Simulation summary

1. CaSrTi2O6 [Amm2], -2% biaxial strain in the (001) plane: r2SCAN+D3(BJ)-ATM volume 11 Å^3/atom
2. Co2FeMn [Imm2, #44], biaxially strained by -1.2% in the (001) plane: PET-OMat-S (machine-learned potential) volume 11 Å^3/atom
3. Co3In2S2 [R-3m], +2.25% shear strain between [0001] and [11-20]: BLYP electronic DOS in a window of about ±0.2 eV centered on the Fermi energy 0.888 states/eV per atom, strain-induced change in total energy 0.935 meV/atom, shear stress τ 0.773 GPa
4. Bi2Co2TiZr [P-4m2, #115]: PBEsol (remark: without LO-TO splitting) top zone-centre optical mode 251 cm^-1
5. Al2Ga6NAs7 [P3m1, #156]: MACE-MPA-0 (machine-learned potential) (remark: without LO-TO splitting) top zone-centre optical mode 648 cm^-1
6. MgBr2 [R-3m], on the lattice of MgCl2: PBE+D3(BJ) elastic tensor component C33 87.51 GPa, elastic tensor component C44 19.53 GPa, Poisson's ratio (Hill) 0.304
7. Nb4S5Se3 [P3m1, #156], biaxially strained by +1% in the (0001) plane: r2SCAN+D3(BJ) (remark: doubtful) electronic DOS in a window of about ±0.4 eV centered on the Fermi energy 0.680 states/eV per atom
8. B2PN, free-standing 2D crystal, uniaxial strain ε_xx = -0.8%, x ∥ shortest lattice vector: PBE a-axis length 2.811 Å, b 5.064 Å, mean NN distance 1.560 Å, thickness excluding van der Waals radii 0.000 Å, shortest bond length from N to its first coordination sphere 1.458 Å, maximum distance from N to its first-shell neighbors 1.546 Å
9. Ta2O5 [Pmmn], +3% uniaxial strain along [001], other dimensions held: GLLB-SC effective mass of electrons 0.67 m_0
10. Si2CGe [I-42d, #122]: GW (G0W0@PBE) calculated energy gap 1.0 eV
11. FeTiSr2O6 [P4/mmm, #123]: PET-OMat-S (machine-learned potential) Voigt–Reuss–Hill shear modulus 94.00 GPa, Hill-averaged Young's modulus 230.2 GPa, elastic tensor component C11 270.1 GPa, elastic tensor component C12 83.57 GPa, elastic tensor component C13 79.50 GPa, elastic tensor component C33 232.9 GPa
12. CaBe2Ge2-type Pt2SrAs2, uniaxially strained by -0.75% along [100]: PBE lattice parameter c 9.977 Å, density 10.16 g cm⁻³, mean NN distance 2.708 Å, shortest bond length from As to its first coordination sphere 2.520 Å, maximum distance from As to its first-shell neighbors 2.612 Å, avg. transverse strain ε_T 0.281 %
13. ZrN [P63/mmc]: r²SCAN elastic tensor component C33 547.1 GPa, elastic tensor component C44 112.9 GPa, Poisson's ratio (Hill) 0.253, isotropic aggregate V_P 7.991 km s⁻¹, transverse elastic wave velocity in the polycrystal 4.593 km s⁻¹, Debye temperature from elastic constants 662.4 K; vs measured: ZrN (Fm-3m): Poisson's ratio 0.25, Debye temperature 515 K (calorimetric, heat capacity)
14. YCaSbS [P4/mmm, #123]: PBEsol compression modulus 61 GPa
15. NbTiN2 [P4/mmm, #123]: rVV10 volume 10 Å^3/atom
16. WSeS (tungsten sulfoselenide) [P-6m2, #187], biaxially strained by +2.4% in the (0001) plane: GFN1-xTB (tight binding) directionally averaged hole effective mass (harmonic mean) 0.663 m_0, strain-induced change in total energy 13.49 meV/atom, mean in-plane normal stress in the tension-positive convention 4.842 GPa